Calculated properties

(010)-oriented MgScGe2 surface in Amm2, no. 38, t_film = 8.1 Å; PBEsol; calculated energy band gap: 0.00 eV
Cd2SSe in P4/mmm, no. 123, neutral Se monovacancy, 32-atom supercell, referenced to the pure elements; PBE+D3 (remark: doubtful: it includes the strain energy of another functional's geometry); ΔE_f: 1.96 eV
K3Au3Sb2 in R-3m, no. 166, Zn atom occupying an Au lattice site, 1/12 substitution; PET-OMat-S (machine-learned potential); ΔE_sub: 0.48 eV
(100)-oriented CoAuSi2 surface in Pmn2_1, no. 31, t_film = 3.5 Å; PBEsol; surface energy: 1.39 J/m^2
(0001)-oriented Mo2As2O surface in R-3m, no. 166, t_film = 12.6 Å; PBEsol; electronic DOS in a window of about ±0.2 eV centered on the Fermi energy: 0.864 states/eV per atom
(010)-oriented TiIrO4 surface in Cmmm, no. 65, t_film = 9.8 Å; PW91; calculated energy band gap: 0.00 eV
C49 zirconium disilicide, neutral Si monovacancy (next to 2 Si and 6 Zr), cell size N_atoms = 30; PBE; electronic DOS in a window of about ±0.4 eV centered on the Fermi energy: 0.263 states/eV per atom
(100)-oriented Ga5P2As3 surface in Imm2, no. 44, t_film = 3.9 Å; HSE06@PBE; calculated energy band gap: 2.43 eV; vs expt.: bulk GaAs0.6P0.4 (alloy, F-43m): band gap 1.91 eV (300 K)
TiNbB4 in P6/mmm, no. 191, neutral interstitial C atom, cell size N_atoms = 24; AM05; electronic DOS in a window of about ±0.4 eV centered on the Fermi energy: 0.250 states/eV per atom
(001)-oriented tetragonal barium tungstate surface, t_film = 9.7 Å; MACE-MPA-0 (machine-learned potential); surface energy: 0.41 J/m^2
In2AlGaSSe3 in P3m1, no. 156, Ge atom occupying an Al lattice site, 1/4 substitution; RPBE+D3 (remark: doubtful: it includes the strain energy of another functional's geometry); ΔE_sub: 1.58 eV
KO4Cl, (001) film, about 7 Å thick; HSE06@PBE; calculated energy band gap: 7.42 eV
Al2TeSe, neutral Te vacancy in a sheet, 36-atom cell; r2SCAN (remark: doubtful); conduction band minimum below the vacuum level: 4.18 eV
ZrSiC2 in P6_3mc, no. 186; PBEsol (remark: doubtful); static dielectric constant: 20.0
monoclinic yttrium oxide, neutral O monovacancy (site 3 of 5), cell size N_atoms = 30; PBE; average displacement of first-nearest-neighbor atoms away from the defect site: 0.056 angstrom; largest displacement magnitude among host-lattice atoms: 0.082 angstrom
zinc-blende aluminum arsenide, neutral Al-on-As antisite, 54-atom cell, As-rich growth conditions; MACE-MPA-0 (machine-learned potential); ΔE_f: 3.50 eV